DFT results

- Ge3N2P2 (space group Pm), (001) biaxial strain, ε = +1%: PBE mean density of states in a window of roughly ±0.4 eV centred on EF 0.134 states/eV per atom, mean in-plane stress σ∥ (positive = tensile) 1.778 GPa
- Nb4SbAsN2 (space group Pc): PET-OMat-S (machine-learned potential) enthalpy of formation -0.52 eV per atom
- PbSiN2 (space group P3m1), (0001) biaxial strain, ε = +0.5%: MACE-MPA-0+D3(BJ) (machine-learned potential) V/N 16.0 A^3/atom
- PtP2SnSe6 (space group C2), -1% [001] uniaxial strain: r2SCAN+rVV10 electron effective mass m* 0.55 m₀
- ScSnSe2I (space group I-4m2): PET-OMAD-S (machine-learned potential) enthalpy of formation -0.88 eV per atom
- K4PbI6 (space group Pbam): MACE-MPA-0 (machine-learned potential) (remark: without LO-TO splitting) highest-frequency Γ mode without LO–TO splitting 138 1/cm
- beta-tridymite SiO2 (space group P63/mmc): PBEsol V/N 17.1 A^3/atom; vs observed: volume 15.23 Å³/atom (diffraction)
- MnCoB4 (space group Pmm2), +1.2% biaxial strain in the (001) plane: CHGNet 0.3.0 (machine-learned potential) strain energy 2.561 meV atom⁻¹, mean in-plane stress σ∥ (positive = tensile) 4.216 GPa
- Fe9Pt2Pd (space group P4/mmm), +4.5% biaxial strain in the (100) plane, other dimensions held: EAM (force field) strain energy 44.05 meV atom⁻¹, mean in-plane stress σ∥ (positive = tensile) 11.85 GPa
- LiTaNCl (space group P-6m2): PET-OMat-S (machine-learned potential) (remark: without LO-TO splitting) highest-frequency Γ mode without LO–TO splitting 573 1/cm
- K4NaCl5 (space group C2/m), (001) biaxial strain, ε = +2%: SevenNet-l3i5+D3(BJ) (machine-learned potential) V/N 29.4 A^3/atom
- MgCdSeTe (space group Pmm2): LDA (remark: without LO-TO splitting) highest-frequency Γ mode without LO–TO splitting 278 1/cm
- TaN (tantalum mononitride) (space group P63/mmc), constrained to the MoN lattice: r2SCAN mean distance to the closest neighbouring atom 2.174 Å, Ta-site bond length averaged over the 6 nearest neighbours 2.174 Å
- TiMoN (space group I-4m2): revPBE calculated Eg 0.00 eV
- CaLaAuSi3 (space group Amm2), (001) biaxial strain, ε = -2.25%: LDA V/N 20.3 A^3/atom
- IrNiSi2 (space group Pmm2): PBEsol distance from Ni to its farthest first-shell neighbor 2.906 Å
- Si2CN4 (space group Aea2): PBE (remark: doubtful) direction-averaged hole mass mh (harmonic mean) 1.971 m₀
- Y3InP4 (space group Pm-3m): r2SCAN bulk modulus 87 GPa
- Pb2BiTaO6 (space group Amm2): PBEsol calculated minimum direct band gap 1.783 eV
- Co3NiSi8 (space group Cmmm): PBEsol enthalpy of formation -0.58 eV per atom
- CaMn2Sb2 (space group P-3m1): PBE lowest zone-center optical phonon frequency (negative if imaginary) 57.78 1/cm
- InGaSe2 (space group P4/mmm): PBE bulk modulus 53 GPa
- TiNbGe2 (space group Cmmm): MACE-MPA-0 (machine-learned potential) V/N 16.6 A^3/atom
- RbCuMnS2 (space group I-4m2), +0.5% biaxial strain in the (100) plane: PBEsol unit cell dimension c 13.49 Å, density 4.378 g/cm^3, mean distance to the closest neighbouring atom 2.568 Å, minimum distance from Cu to its nearest neighbors 2.355 Å, distance from Cu to its farthest first-shell neighbor 2.361 Å, perpendicular strain ε⊥ along the (100) normal -0.244 %